Computed values

formula, space group, measured, functional, remark, top zone-centre optical mode [cm⁻¹]
CaIrO3-type Al2O3, Cmcm, "Al2O3 (corundum, R-3c): highest zone-centre phonon 751 cm⁻¹ (ceramic, Raman backscattering)", r2SCAN0, without LO-TO splitting, 811